Co6 Nb1 W1 (space group P-6m2, No. 187) by PBEsol => density of states within about 0.2 eV of the Fermi energy 0.987 states/eV per atom, electron spin polarization in an energy window around E_F 6.33 %, maximum local spin moment 0.080 μ_B
Br3 K4 P3 (space group Cm, No. 8) by HSE06@PBE => calculated lowest direct band-gap energy E_dir 2.667 eV
Ag5 Li3 (space group P3m1, No. 156) by PBEsol => density of states within about 0.2 eV of the Fermi energy 0.331 states/eV per atom
Al1 Cu1 O6 Ti2 (space group R3, No. 146), uniaxially strained by -3% along [1-100], zero transverse strain by HSE06 => calculated band gap 2.1 eV
Bi1 O6 Pb1 Sb1 (space group P312, No. 149) by mBJ => hole conductivity effective mass (directional harmonic mean) 0.758 m_e
Al2 Hf1 O6 Pb1 (space group I-42m, No. 121) by PBEsol => ρ_calc 8.608 g/cc, average nearest-neighbor distance 1.997 Å, unit cell dimension a 5.219 Å, c-axis lattice parameter 7.586 Å
Cd2 Mn3 O8 (space group C2/m, No. 12) by LDA => distance from oxygen to the closest atom in its first coordination shell 1.828 Å, d_max from O to its first coordination shell 1.956 Å
ordered Ga0.5Al0.5N (space group R-3m, No. 166) by LDA => mean atomic volume 9 A^3/atom
pyrite-type silicon diphosphide by MACE-MPA-0 (machine-learned potential) => mean atomic volume 16 A^3/atom [expt.: volume 15.28 Å³/atom (diffraction)]
Hf2N (dihafnium nitride) (space group P42/mnm, No. 136), at 4 gigapascals by PBEsol => mean atomic volume 15 A^3/atom
In1 Mg15 Pb2 V11 (space group Cm, No. 8) by PBE => maximum local spin moment 2.170 μ_B
HgZn3Te4 (space group Amm2), -2% uniaxial strain along [010] by PBEsol => d_max from Hg to its first coordination shell 2.769 Å, strain averaged over the two transverse directions 0.604 %
Pb2Pd3Ga (space group R-3m) by PBE => mean atomic volume 19 A^3/atom
ordered Ge0.5Si0.5O2 (space group Cmmm, No. 65), uniaxially strained by +1.6% along [100], zero transverse strain by HSE06@PBE => calculated band gap 4.9 eV
SiC (silicon carbide) (space group Amm2, No. 38), +3% isotropic strain within the (001) plane by PBEsol => lowest zone-center optical phonon frequency (negative if imaginary) 184.7 1/cm
Br4 Co1 Cr3 S4, 2D sheet, uniaxial ε = -1.2% along the shortest lattice translation by PBE+U => maximum local spin moment 3.100 μ_B
ordered Si0.5Ge0.5 (space group P-6m2, No. 187), uniaxially strained by +1% along [11-20] by GW (G0W0@PBE) => calculated band gap 0.7 eV [expt.: Si0.5Ge0.5 (alloy, amorphous): optical gap 1.43 eV (film, hydrogenated a-Si,Ge:H, about 50 at.% Ge, magnetron sputtered, Tauc plot)]
Ge1 Sc2 Se2 Te2, 2D sheet, -0.5% in-plane biaxial strain by rev-vdW-DF2 => density of states within about 0.2 eV of the Fermi energy 0.285 states/eV per atom, strain energy E_s 0.383 meV/atom, average in-plane stress σ_2D (+ tensile, − compressive) -0.607 N/m
Cs1 O2 Y1 (space group P63/mmc, No. 194), at 4.5 gigapascals by PBEsol => volume change -4.524 %
Al1 Cu1 Mn2 (space group Pmmm, No. 47), +0.75% shear, axes [010] and [100] by PBE+rVV10L => magnetization M 1.3 μB/atom
Hg2TeS (space group P-4m2), on the lattice of Cd2TeS by PBE => lowest zone-center optical phonon frequency (negative if imaginary) 16.95 1/cm
cubic perovskite sodium niobium oxide by WC => mean atomic volume 12 A^3/atom [expt.: volume 12.24 Å³/atom (diffraction)]
ordered Zr0.5Ti0.5Si2 (space group Amm2, No. 38) by PBE => total DOS at the Fermi energy 0.205 states/eV per atom
ordered AlP0.6As0.4 (space group R3m, No. 160), +1.5% isotropic strain within the (0001) plane by PET-MAD-S 1.6 (machine-learned potential) => mean atomic volume 22 A^3/atom